First-principles data

formula  symmetry  functional  remark  result  lab value
rubidium sodium oxide (RbNaO)  R-3m  r2SCAN meta-GGA  -  density 3.231 g/cm³; mean distance to the nearest neighbour 2.450 Å; lattice constant a 4.024 Å; lattice constant c 27.37 Å; mean distance from the Na site to its 4 nearest neighbours 2.427 Å  -
hafnium indium telluride (HfInTe₂)  R-3m  r2SCAN meta-GGA  -  density 6.758 g/cm³; mean distance to the nearest neighbour 2.982 Å; lattice constant a 3.911 Å; lattice constant c 30.53 Å; mean distance from the Te site to its 3 nearest neighbours 2.870 Å  -
BaPt4Zn  F-43m  r2SCAN meta-GGA  -  density 14.21 g/cm³; mean distance to the nearest neighbour 2.871 Å; lattice constant a 7.716 Å; mean distance from the Zn site to its 16 nearest neighbours 3.233 Å  -
ordered PdIn₀.₅Al₀.₅  Fm-3m  r2SCAN meta-GGA  -  density 9.267 g/cm³; mean distance to the nearest neighbour 2.743 Å; lattice constant a 6.335 Å; shortest distance from Pd to another atom 2.743 Å  -
Ta-Pd compound TaPd₂  Immm  r2SCAN meta-GGA  -  density 14.02 g/cm³; mean distance to the nearest neighbour 2.771 Å; lattice constant a 2.891 Å; lattice constant b 3.821 Å; lattice constant c 8.443 Å; mean distance from the Ta site to its 12 nearest neighbours 2.801 Å  a = 2.896, b = 3.79, c = 8.397 Å (diffraction, on the paper's own axes)
Ba-Rh-Sn compound BaRh₂Sn  R-3m  r2SCAN meta-GGA  -  density 7.590 g/cm³; mean distance to the nearest neighbour 2.791 Å; lattice constant a 4.567 Å; lattice constant c 16.78 Å; mean distance from the Sn site to its 6 nearest neighbours 2.664 Å  -
Mo2Ru3Al  P4/mmm  r2SCAN meta-GGA  -  density 10.20 g/cm³; mean distance to the nearest neighbour 2.630 Å; lattice constant a 2.895 Å; lattice constant c 10.14 Å; mean distance from the Mo site to its 14 nearest neighbours 2.858 Å  -
Rb₂MoH₄Br₂  I4/mmm  r2SCAN meta-GGA  -  density 3.494 g/cm³; mean distance to the nearest neighbour 2.310 Å; lattice constant a 6.895 Å; lattice constant c 8.610 Å; mean distance from the H site to its first shell of neighbours 1.835 Å  -
MgZnSi₂Sb₄  I-4  HSE06 hybrid DFT  -  density 4.553 g/cm³; mean distance to the nearest neighbour 2.621 Å; lattice constant a 6.214 Å; lattice constant c 11.95 Å; mean distance from Sb to its 4 nearest neighbours 2.659 Å  -
W-Ru-Al compound WRuAl₂  P4/mmm  r2SCAN meta-GGA  -  density 9.718 g/cm³; mean distance to the nearest neighbour 2.723 Å; lattice constant a 3.907 Å; lattice constant c 3.793 Å; mean distance from the Al site to its 12 nearest neighbours 2.736 Å  -
silver barium fluoride (AgBaF₃)  Pm-3m  r2SCAN meta-GGA  -  density 5.479 g/cm³; mean distance to the nearest neighbour 2.440 Å; lattice constant a 4.508 Å; mean distance from the Ag site to its 6 nearest neighbours 2.254 Å  -
KGaGeS₄  I-4  r2SCAN meta-GGA  -  density 2.833 g/cm³; mean distance to the nearest neighbour 2.360 Å; lattice constant a 6.601 Å; lattice constant c 8.332 Å; mean distance from the Ge site to its 4 nearest neighbours 2.226 Å  -
VOs  Pm-3m  DFT (PBEsol)  -  density 15.00 g/cm³; mean distance to the nearest neighbour 2.588 Å; lattice constant a 2.989 Å; mean distance from the Os site to its 8 nearest neighbours 2.588 Å  -
Cr6MnCoSn4  I4mm  DFT (PBEsol)  doubtful  density 8.938 g/cm³; mean distance to the nearest neighbour 2.526 Å; lattice constant a 4.318 Å; lattice constant c 17.95 Å; mean distance from Mn to its 4 nearest neighbours 2.456 Å; mean distance from Co to its 4 nearest neighbours 2.574 Å  -
ordered Mg₀.₇₅Hg₀.₂₅Te  Cmmm  r2SCAN meta-GGA  -  density 5.978 g/cm³; mean distance to the nearest neighbour 2.936 Å; lattice constant a 8.451 Å; lattice constant b 12.17 Å; lattice constant c 4.234 Å; mean distance from the Te site to its 6 nearest neighbours 3.010 Å  -
Pd-Cu-Al compound Pd₂CuAl₃  P4/mmm  r2SCAN meta-GGA  -  density 7.173 g/cm³; mean distance to the nearest neighbour 2.608 Å; lattice constant a 3.047 Å; lattice constant c 8.912 Å; mean distance from the Cu site to its 8 nearest neighbours 2.589 Å  -
niobium tungsten vanadium carbide (Nb₂W₂VC₅)  P3m1  r2SCAN meta-GGA  -  density 10.37 g/cm³; mean distance to the nearest neighbour 2.183 Å; lattice constant a 2.956 Å; lattice constant c 14.06 Å; mean distance from the V site to its 6 nearest neighbours 2.150 Å  -
ordered Ga₀.₇₅Al₀.₂₅P  Pmm2  r2SCAN meta-GGA  -  density 3.675 g/cm³; mean distance to the nearest neighbour 2.362 Å; lattice constant a 3.861 Å; lattice constant b 7.721 Å; lattice constant c 5.458 Å; mean distance from P to its 4 nearest neighbours 2.364 Å  -
barium zinc germanide (Ba₂ZnGe)  Amm2  r2SCAN meta-GGA  -  density 4.985 g/cm³; mean distance to the nearest neighbour 3.051 Å; lattice constant a 4.502 Å; lattice constant b 4.854 Å; lattice constant c 12.58 Å; mean distance from the Zn site to its 2 nearest neighbours 2.648 Å  -
AlZr3Ti2  P4/mmm  r2SCAN meta-GGA  -  density 5.469 g/cm³; mean distance to the nearest neighbour 3.023 Å; lattice constant a 3.087 Å; lattice constant c 12.63 Å; mean distance from the Al site to its 12 nearest neighbours 3.026 Å  -
BaSrBiTaO₆  Cm  r2SCAN meta-GGA  -  density 7.717 g/cm³; mean distance to the nearest neighbour 2.138 Å; lattice constant a 10.31 Å; lattice constant b 5.981 Å; lattice constant c 6.051 Å; β of the conventional cell 124.9 °  -
ordered Hf₀.₂₅Zr₀.₇₅O₂  P1  r2SCAN meta-GGA  -  density 6.841 g/cm³; mean distance to the nearest neighbour 2.084 Å; lattice constant a 5.144 Å; lattice constant b 5.215 Å; lattice constant c 5.321 Å; mean distance from Hf to its 7 nearest neighbours 2.148 Å  -
La-Fe compound LaFe₂  Fd-3m  DFT (PBEsol)  -  density 8.615 g/cm³; mean distance to the nearest neighbour 2.723 Å; lattice constant a 7.284 Å; mean distance from the La site to its 16 nearest neighbours 3.053 Å  -
LiAlS₂O₈  C2/m  r2SCAN meta-GGA  -  density 2.903 g/cm³; mean distance to the nearest neighbour 1.539 Å; lattice constant a 7.753 Å; lattice constant b 5.064 Å; lattice constant c 6.599 Å; β of the conventional cell 93.56 °  -